Simulation summary

Fe7Co intermetallic (space group #229) | WC | net magnetic moment 2.26 μB/atom
Rb2CuVO4 (rubidium copper vanadium oxide) (space group #36) | r²SCAN | net magnetic moment 0.00 μB/atom
EuPd2 (space group Fd-3m) | r2SCAN+rVV10 | net magnetic moment 2.35 μB/atom; vs lab value: net moment 2.33 μB/atom (by magnetisation measurements, on a single crystal)
Fe6PtPd (space group P4/mmm) | PBEsol | net magnetic moment 2.06 μB/atom
Fe2Pt2PdNi3 intermetallic (space group #25), -4.5% uniaxial strain along [001], other dimensions held | PBEsol | net magnetic moment 1.12 μB/atom
Na2Sb2Ni2O7 (space group C2/m) | PBE+U | net magnetic moment 0.00 μB/atom
CrFeNi2 intermetallic (space group #47) | PBE | net magnetic moment 0.00 μB/atom
layered LiNiO2 (space group #166), -0.75% biaxial strain in the (0001) plane | PBE | net magnetic moment 0.25 μB/atom